When LaMgAg4 (space group F-43m) is calculated with DFT (r2SCAN), the shear elastic modulus is 28.7 GPa, the Young's modulus E is 76.5 GPa, the ν is 0.33, the D_calc is 7.75 g/cm^3, the inverse volume compressibility is 76.4 GPa and the universal anisotropy index (5G_V/GR + KV/KR − 6) is 0.25.
When Ti₃Ta₂MoB₄ (space group Amm2, #38) is calculated with DFT (r2SCAN), the shear elastic modulus is 178 GPa, the Young's modulus E is 426 GPa, the ν is 0.20, the D_calc is 9.08 g/cm^3, the inverse volume compressibility is 236 GPa and the universal anisotropy index (5G_V/GR + KV/KR − 6) is 0.07.
We ran DFT (r2SCAN) on Sc₃PbC (space group Pm3̄m, #221) and found that its shear elastic modulus is 83.6 GPa, its Young's modulus E is 198 GPa, its ν is 0.18, its D_calc is 6.26 g/cm^3, its inverse volume compressibility is 104 GPa and its universal anisotropy index (5G_V/GR + KV/KR − 6) is 0.02.
We ran r2SCAN+U on Na2NiSi4O10 (space group P-1) and found that its shear elastic modulus is 39.4 GPa, its Young's modulus E is 96.7 GPa, its ν is 0.23, its D_calc is 2.92 g/cm^3, its inverse volume compressibility is 49.3 GPa and its universal anisotropy index (5G_V/GR + KV/KR − 6) is 1.5.
We ran DFT (r2SCAN) on Fe₂Ni₃Zn (space group P4/mmm, #123) and found that its shear elastic modulus is 81.5 GPa, its Young's modulus E is 213 GPa, its ν is 0.31, its D_calc is 8.64 g/cm^3, its inverse volume compressibility is 184 GPa and its universal anisotropy index (5G_V/GR + KV/KR − 6) is 1.0.
When CrAlB (space group Cmcm, #63) is calculated with DFT (r2SCAN), the shear elastic modulus is 160 GPa, the Young's modulus E is 380 GPa, the ν is 0.19, the D_calc is 4.91 g/cm^3, the inverse volume compressibility is 204 GPa and the universal anisotropy index (5G_V/GR + KV/KR − 6) is 0.44.
In the lab, MnB2 (P6/mmm) shows a bulk modulus of 169.9 GPa (powder, X-ray diffraction in a diamond anvil cell). In the lab, MnB2 (hexagonal, P6/mmm) shows a density of 5.3 g/cm³ (298 K). When MnB2 (space group Pmmn) is calculated with DFT (r2SCAN), the shear elastic modulus is 215 GPa, the Young's modulus E is 500 GPa, the ν is 0.16, the D_calc is 5.43 g/cm^3, the inverse volume compressibility is 244 GPa and the universal anisotropy index (5G_V/GR + KV/KR − 6) is 0.51.
When Sr₂Zn₄Sn₃Bi (space group P4̄m2, #115) is calculated with DFT (r2SCAN), the shear elastic modulus is 19.0 GPa, the Young's modulus E is 50.6 GPa, the ν is 0.33, the D_calc is 6.59 g/cm^3, the inverse volume compressibility is 50.4 GPa and the universal anisotropy index (5G_V/GR + KV/KR − 6) is 1.3.
When RuBrF₃ (space group Cmmm, #65) is calculated with r2SCAN+rVV10, the shear elastic modulus is 14.6 GPa, the Young's modulus E is 36.0 GPa, the ν is 0.23, the D_calc is 4.78 g/cm^3, the inverse volume compressibility is 16.3 GPa and the universal anisotropy index (5G_V/GR + KV/KR − 6) is 2.7.
We ran DFT (r2SCAN) on TiTaAlC (space group P6₃mc, #186) and found that its shear elastic modulus is 134 GPa, its Young's modulus E is 321 GPa, its ν is 0.20, its D_calc is 7.94 g/cm^3, its inverse volume compressibility is 178 GPa and its universal anisotropy index (5G_V/GR + KV/KR − 6) is 0.06.
When VPd₆In (space group P4/mmm, #123) is calculated with DFT (r2SCAN), the shear elastic modulus is 61.4 GPa, the Young's modulus E is 165 GPa, the ν is 0.34, the D_calc is 11 g/cm^3, the inverse volume compressibility is 171 GPa and the universal anisotropy index (5G_V/GR + KV/KR − 6) is 1.1.
When HgC12N6H8Cl2 (space group P-1) is calculated with r2SCAN+rVV10, the shear elastic modulus is 5.4 GPa, the Young's modulus E is 14.4 GPa, the ν is 0.33, the D_calc is 2.53 g/cm^3, the inverse volume compressibility is 12.7 GPa and the universal anisotropy index (5G_V/GR + KV/KR − 6) is 6.0.
We ran DFT (r2SCAN) on Ag6Mo2O7ClF3 (space group P3m1) and found that its shear elastic modulus is 8.7 GPa, its Young's modulus E is 25.1 GPa, its ν is 0.44, its D_calc is 6.11 g/cm^3, its inverse volume compressibility is 69.7 GPa and its universal anisotropy index (5G_V/GR + KV/KR − 6) is 1.6.
We ran DFT (r2SCAN) on Sc₄RuGa₃ (space group P4/mmm, #123) and found that its shear elastic modulus is 55.6 GPa, its Young's modulus E is 140 GPa, its ν is 0.26, its D_calc is 5.62 g/cm^3, its inverse volume compressibility is 97.0 GPa and its universal anisotropy index (5G_V/GR + KV/KR − 6) is 0.86.
We ran r2SCAN+rVV10 on InCrS3 (space group Cmc21) and found that its shear elastic modulus is 23.1 GPa, its Young's modulus E is 59.7 GPa, its ν is 0.29, its D_calc is 4.26 g/cm^3, its inverse volume compressibility is 39.1 GPa and its universal anisotropy index (5G_V/GR + KV/KR − 6) is 3.8.
We ran r2SCAN+rVV10 on Bi2AuF12 (space group P-1) and found that its shear elastic modulus is 9.2 GPa, its Young's modulus E is 24.1 GPa, its ν is 0.31, its D_calc is 6.46 g/cm^3, its inverse volume compressibility is 18.9 GPa and its universal anisotropy index (5G_V/GR + KV/KR − 6) is 2.8.